{"formula": "orthorhombic CaCuO2", "sg": "Cmmm, no. 65", "xc": "r2SCAN+U", "volume per atom [Å3/atom]": 11.8}
{"formula": "La4SiO2", "sg": "Cmcm", "xc": "r2SCAN meta-GGA", "volume per atom [Å3/atom]": 22.7}
{"formula": "Sm2Co2Ga", "sg": "Immm", "xc": "DFT (PBEsol)", "volume per atom [Å3/atom]": 18.2}
{"formula": "Mg3Al2Se6", "sg": "R-3m", "xc": "r2SCAN+rVV10", "volume per atom [Å3/atom]": 22.6}
{"formula": "Hf2MoSi2", "sg": "P4/mbm", "xc": "r2SCAN meta-GGA", "volume per atom [Å3/atom]": 16.6}
{"formula": "melilite-type Ca2CoSi2O7", "xc": "r2SCAN+U", "volume per atom [Å3/atom]": 12.8, "experiment": "volume = 12.87 Å³/atom (diffraction)"}
{"formula": "CaV3O5", "sg": "P21/m", "xc": "r2SCAN+U", "volume per atom [Å3/atom]": 10.6}
{"formula": "monoclinic Li2SrBr4", "sg": "C2/m, no. 12", "xc": "r2SCAN+rVV10", "volume per atom [Å3/atom]": 29.8}
{"formula": "Ru2FeSn", "sg": "Fm-3m", "xc": "r2SCAN meta-GGA", "volume per atom [Å3/atom]": 14.8, "experiment": "volume = 14.91 Å³/atom (diffraction)"}
{"formula": "triclinic Ag6VF12", "sg": "P-1, no. 2", "xc": "r2SCANh", "volume per atom [Å3/atom]": 14.8}
{"formula": "tetragonal Fe4Ni15Zn", "sg": "P4/mmm, no. 123", "xc": "r2SCAN meta-GGA", "volume per atom [Å3/atom]": 10.9}
{"formula": "orthorhombic tellurium hexafluoride", "xc": "r2SCAN+rVV10", "volume per atom [Å3/atom]": 13.7}